{"formula": "Mn16GaGe", "sg": "C2/m", "xc": "r2SCAN", "density of states N(E) averaged over approximately EF ± 0.4 eV [states/eV per atom]": 1.090}
{"formula": "ZrW₄TaN₆", "sg": "P-6m2, #187", "case": "lattice fixed to that of TaW₄MoN₆", "xc": "PBEsol", "density of states N(E) averaged over approximately EF ± 0.4 eV [states/eV per atom]": 0.393}
{"formula": "AlW₅Ti₆", "sg": "Immm, #71", "case": "+3% uniaxial deformation along [100]", "xc": "TM", "density of states N(E) averaged over approximately EF ± 0.4 eV [states/eV per atom]": 1.115}
{"formula": "Al₂Ni₉Si", "sg": "P4/mmm, #123", "case": "P = 6 GPa", "xc": "LDA", "density of states N(E) averaged over approximately EF ± 0.4 eV [states/eV per atom]": 0.936}
{"formula": "SnWSr₄O₈", "sg": "P4/mmm, #123", "case": "+3% uniaxial deformation along [100]", "xc": "EV93", "density of states N(E) averaged over approximately EF ± 0.4 eV [states/eV per atom]": 0.217}
{"formula": "vanadia", "sg": "Pmma, #51", "xc": "r2SCAN", "density of states N(E) averaged over approximately EF ± 0.4 eV [states/eV per atom]": 0.142}
{"formula": "Pb5Se6", "sg": "C2/m", "case": "on the lattice of Sn5Se6", "xc": "BLYP", "density of states N(E) averaged over approximately EF ± 0.4 eV [states/eV per atom]": 0.533}
{"formula": "OsP₆O₁₂", "sg": "R-3, #148", "xc": "optPBE-vdW", "density of states N(E) averaged over approximately EF ± 0.4 eV [states/eV per atom]": 0.292, "spin polarization near EF [%]": 38.39, "largest atomic spin magnetic moment [μB]": 1.375}
{"formula": "CuAlPt₂W₂", "sg": "P2₁/m, #11", "case": "biaxial ε∥ = -1%, (001) plane", "xc": "BLYP", "density of states N(E) averaged over approximately EF ± 0.4 eV [states/eV per atom]": 0.517}
{"formula": "tetraarsenic trisulfide", "sg": "R-3m, #166", "xc": "r2SCAN+D3(BJ)", "density of states N(E) averaged over approximately EF ± 0.4 eV [states/eV per atom]": 0.086}
{"formula": "In₃S₄", "sg": "Fd-3m, #227", "case": "-0.5% uniaxial deformation along [001]", "xc": "r2SCAN-L", "density of states N(E) averaged over approximately EF ± 0.4 eV [states/eV per atom]": 0.345}
{"formula": "Fe₉Se₁₀", "sg": "P-1, #2", "xc": "PBEsol", "remark": "doubtful", "density of states N(E) averaged over approximately EF ± 0.4 eV [states/eV per atom]": 0.919, "spin polarization near EF [%]": -12.46, "largest atomic spin magnetic moment [μB]": 2.553}
{"formula": "IrCuAg₂Co₂", "sg": "C2/m, #12", "xc": "optPBE-vdW", "density of states N(E) averaged over approximately EF ± 0.4 eV [states/eV per atom]": 0.962, "spin polarization near EF [%]": -54.50, "largest atomic spin magnetic moment [μB]": 1.773}
{"formula": "pyrochlore Lu2V2O7", "sg": "Fd-3m", "case": "spins alternating (001) planes", "experimental value": "Lu2V2O7 (Fd-3m): ordered moment 0.97 μB (powder, for V, 5 K, SQUID saturation moment per V)", "xc": "PBEsol", "density of states N(E) averaged over approximately EF ± 0.4 eV [states/eV per atom]": 0.567, "largest atomic spin magnetic moment [μB]": 0.858, "ΔE with respect to the FM-initialized state [meV per V atom]": 59.03}
{"formula": "Ge₃Bi₂Te₆", "sg": "R3m, #160", "case": "P = 4 GPa", "xc": "r2SCAN", "density of states N(E) averaged over approximately EF ± 0.4 eV [states/eV per atom]": 0.256}
{"formula": "Ge₄Si₅C₃", "sg": "P3m1, #156", "case": "biaxial ε∥ = +1.6%, (0001) plane", "xc": "PBEsol", "density of states N(E) averaged over approximately EF ± 0.4 eV [states/eV per atom]": 0.137, "E_strain [meV per atom]": 4.101, "mean in-plane normal stress in the tension-positive convention [GPa]": 2.843}
{"formula": "Cd₃MgS₃Se", "sg": "Fmm2, #42", "xc": "WC", "density of states N(E) averaged over approximately EF ± 0.4 eV [states/eV per atom]": 0.175}
{"formula": "MoRu4Al3", "sg": "Fmmm", "xc": "SCAN+rVV10", "density of states N(E) averaged over approximately EF ± 0.4 eV [states/eV per atom]": 0.391}
{"formula": "Mo₅Ge₃", "sg": "I4/mcm, #140", "xc": "LDA", "density of states N(E) averaged over approximately EF ± 0.4 eV [states/eV per atom]": 0.673}
{"formula": "Al₄NiTi", "sg": "P2/c, #13", "xc": "r2SCAN", "density of states N(E) averaged over approximately EF ± 0.4 eV [states/eV per atom]": 0.571, "relative energy vs. F222 ordering [meV per atom]": -87.22}
{"formula": "CuNiLaNaAs₂", "sg": "P-6m2, #187", "xc": "r2SCAN-L", "density of states N(E) averaged over approximately EF ± 0.4 eV [states/eV per atom]": 0.533}
{"formula": "Pt2PdNi4", "sg": "C2/m", "case": "spins alternating (010) planes", "xc": "PBEsol", "remark": "doubtful: a label or description may not fit the structure that was computed", "density of states N(E) averaged over approximately EF ± 0.4 eV [states/eV per atom]": 1.913, "largest atomic spin magnetic moment [μB]": 0.495, "total energy relative to the FM-initialised calculation [meV per Ni atom]": 39.03}
{"formula": "SnVS₃Se", "sg": "Ima2, #46", "case": "biaxial ε∥ = -2%, (001) plane", "xc": "HSE06", "density of states N(E) averaged over approximately EF ± 0.4 eV [states/eV per atom]": 0.207, "spin polarization near EF [%]": 65.14, "largest atomic spin magnetic moment [μB]": 1.158}
{"formula": "Si₄CSn₂Ge", "sg": "P1, #1", "case": "67% unlike-species pairs, Cm ordering", "xc": "optPBE-vdW", "density of states N(E) averaged over approximately EF ± 0.4 eV [states/eV per atom]": 0.189}